DFT results

InSiTe3 [R-3] was studied in r2SCAN+rVV10, where its volume per atom equals 31.3 Å^3/atom.
Cr2SnTeO8 [Cmmm] was studied in r2SCAN+U, where its volume per atom equals 10.9 Å^3/atom.
Within r²SCAN, ordered CuIn0.5Ga0.5S2 [I-4] is found to have a volume per atom of 19.9 Å^3/atom.
CaW2O6 [Imma] (without spin polarization) was studied in HSE06, where its volume per atom equals 12.9 Å^3/atom.
ZnInAsTe [R3m] was studied in r2SCANh, where its volume per atom equals 28.4 Å^3/atom.
ordered CdGeAs1.5P0.5 [C2] was studied in r2SCAN+rVV10, where its volume per atom equals 24.2 Å^3/atom.
Within r²SCAN, La7Rh5 [Cm] is found to have a volume per atom of 27.6 Å^3/atom.
Ba3Zn2Sb4 [C2/m] was studied in r2SCAN+rVV10, where its volume per atom equals 33.1 Å^3/atom.
Ni4Si [Cmmm] was studied in r²SCAN, where its volume per atom equals 10.4 Å^3/atom.
Within r²SCAN, KLaTe2 [R-3m] is found to have a volume per atom of 39.3 Å^3/atom. In experiments on it, the volume is 38.36 Å³/atom (diffraction).
Within r2SCAN+rVV10, SrNi4Sn2 [I4/mcm] is found to have a volume per atom of 16.7 Å^3/atom.
Within r2SCAN+rVV10, SmAl3Br12 [P3121] is found to have a volume per atom of 34.6 Å^3/atom.
Within r²SCAN, MgHgTe2 [R3m] is found to have a volume per atom of 34.5 Å^3/atom.
Within r2SCAN+rVV10, HgGa4As4S [R3m] is found to have a volume per atom of 23.0 Å^3/atom.
Sr3(AsO4)2 [R-3m] was studied in r²SCAN, where its volume per atom equals 13.9 Å^3/atom.
Sc8N5 [R-3m] was studied in r²SCAN, where its volume per atom equals 14.6 Å^3/atom.
Within r²SCAN, Hf2Pd9Hg [P4/mmm] is found to have a volume per atom of 15.9 Å^3/atom.
Ho4AsS3 [Pm-3m] was studied in r²SCAN, where its volume per atom equals 21.4 Å^3/atom.
SrCu2O3 [Cmmm] was studied in r²SCAN, where its volume per atom equals 13.2 Å^3/atom.
Within r²SCAN, Ti8Si [I4/mmm] is found to have a volume per atom of 16.5 Å^3/atom.
Zr4InSn7 [I-4m2] was studied in r²SCAN, where its volume per atom equals 23.0 Å^3/atom.
ZnGaAsS [R3m] was studied in HSE06, where its volume per atom equals 21.6 Å^3/atom.
Within r2SCAN+rVV10, Sc2BiTe [Pbcm] is found to have a volume per atom of 26.4 Å^3/atom.
In3AsS3 [Cm] was studied in r2SCAN+rVV10, where its volume per atom equals 27.3 Å^3/atom.